trigonal SrBe2As2 (space group P-3m1, trigonal) by r2SCAN meta-GGA => volume 19.1 Å³ per atom
orthorhombic Na2ZnH4 (space group Pmn21, orthorhombic) by r2SCAN meta-GGA => volume 14.3 Å³ per atom
Co3TeO6 (space group R3) by r2SCAN meta-GGA => volume 10.7 Å³ per atom [observed: Co3TeO6 (C2/c): volume = 11.28 Å³/atom (292 K, diffraction)]
Sr3Sn5 (space group Cmcm) by DFT (PBE) => volume 32.1 Å³ per atom [observed: volume = 30.90 Å³/atom (diffraction)]
trigonal Li2TeCl6 (space group P-31m, trigonal) by r2SCAN meta-GGA => volume 22.6 Å³ per atom
K3As7 (space group P-1) by r²SCAN+rVV10 => volume 31.6 Å³ per atom
tetragonal Ag2BaF4 (space group P4/mmm, tetragonal) by r2SCAN meta-GGA => volume 19.3 Å³ per atom
rhombohedral Au3Mo3Se7I7 (space group R3, rhombohedral) by r2SCAN meta-GGA => volume 41.2 Å³ per atom
trigonal Li6Al3As (space group P-3m1, trigonal) by DFT (PBE) => volume 16.2 Å³ per atom
cubic Rb2TiMoF6 (space group Fm-3m, cubic) by DFT (PBE) => volume 15.9 Å³ per atom
rhombohedral CsLuCdS3 (space group R3m, rhombohedral) by r2SCAN meta-GGA => volume 27.2 Å³ per atom
tetragonal rubidium perchlorate (RbClO4) (space group I41/amd, tetragonal) by r2SCAN meta-GGA => volume 16.4 Å³ per atom [observed: RbClO4 (Pnma): volume = 16.82 Å³/atom (diffraction)]